Q: What does GGA-PBEsol give for orthorhombic LaBCO (Ba2LaCu3O7) [Pmmm] (+3% uniaxial strain along [001])?
A: The maximum distance from La to its first-shell neighbors is 2.502 Å.

Q: What does GGA-PBE give for tetragonal GeZrTi2O8 [I-4m2]?
A: The heat of formation is -2.5 eV per atom.

Task: estimate the GGA-PBEsol result for cubic niobium(III) nitride (NbN) [Fm-3m] (remark: doubtful).
Answer: average nearest-neighbor distance 2.186 Å

Task: estimate the GGA-PBE result for orthorhombic Co2RuO4 [Imma] (+1% uniaxial strain along [010]).
Answer: density of states N(E) averaged over approximately EF ± 0.4 eV 0.551 states/eV per atom, spin polarisation of the electronic states near the Fermi level -13.13 %, maximum spin magnetic moment on a single atom 2.149 Bohr magnetons, E_strain 0.633 meV/atom and uniaxial tensile stress (negative in compression) 2.002 GPa

Q: What does GGA-PBE give for In3Sb [Pmm2] (-1.2% biaxial strain in the (100) plane)?
A: The average in-plane stress (tensile positive) is -0.926 GPa.

In experiments on HfO2 (phase not stated), the band gap is 5.8 eV.
Q: What does PW91 give for rutile hafnium(IV) oxide?
A: The calculated band gap is 4.0 eV.

In experiments on Co3Sn2S2 (R-3m), the band gap is 0 eV (metallic, no gap).
Q: What does rSCAN give for shandite-type Co3Sn2S2 (spins ferromagnetic)?
A: The calculated band gap is 0.0 eV.

Task: estimate the r2SCAN+D3(BJ) result for orthorhombic GaAlNP [Pmm2] (-2% biaxial strain in the (001) plane) (remark: doubtful).
Answer: density of states N(E) averaged over approximately EF ± 0.2 eV 0.034 states/eV per atom